Computed values

formula & symmetry & case & theory & remark & IP [eV] & measured \\
\hline
GaSe & P-6m2 & sheet, 3 layers & HSE06@PBE & - & 5.67 & GaSe (P-6m2): ionisation energy = 5.4 eV (ultraviolet photoemission in ultrahigh vacuum) \\
CdZn2S2Se (100) surface & I-4m2, #119 & 5.9 Å thin film & LDA & - & 5.81 & - \\
beta-Lu2Si2O7 (110) surface & - & 5.3 Å thin film & PBE & - & 6.30 & - \\
Ga5As4Sb (11-20) surface & R3m, #160 & 6.1 Å thin film & r2SCAN & - & 5.11 & - \\
hexagonal La2O3 (0001) surface & - & 18.1 Å thin film & LDA & - & 5.77 & - \\
MgSiAs2 & - & (11-20)-oriented film, thickness ≈ 10 Å, indices referred to the ordered cell, Sb substituted for the outermost As & PBEsol & - & 4.63 & - \\
CdMgSTe (11-20) surface & P3m1, #156 & 4.3 Å thin film & PBE+D3 & - & 5.94 & - \\
NaSnP (11-20) surface & P63mc, #186 & 5.9 Å thin film & TPSS & - & 4.18 & - \\
α-Ti3O5 (001) surface & - & 5.0 Å thin film & r2SCAN & - & 4.88 & - \\
cotunnite-type CaH2 (010) surface & Pnma, #62 & 7.1 Å thin film & r²SCAN+D3(BJ) & - & 4.58 & - \\
In3Se2S & Cm, #8 & ultrathin sheet, 2L & HSE06@PBE & doubtful & 6.05 & - \\
WSSe & P-3m1, #164 & ultrathin sheet, 4L & r²SCAN+rVV10 & - & 5.87 & - \\
fluorite CdF2 & Fm-3m & (111) surface, 12.7 Å film & PBEsol+D3(BJ) & - & 8.32 & CdF2 (Fm-3m): ionisation energy = 11.7 eV (photoemission threshold, UPS) \\
W2Mo2S5Se3 & - & I atom occupying a Se lattice site (site 2 of 3) in a sheet, with 11.1% iodine & HSEsol & doubtful & 4.69 & - \\
CuPt-ordered GaAlAs2 & R3m & (11-20) surface, 6.0 Å film & LDA & - & 5.32 & - \\
HfZrO4 & Pmmn & (010) surface, 7.1 Å film & PBE & - & 6.01 & - \\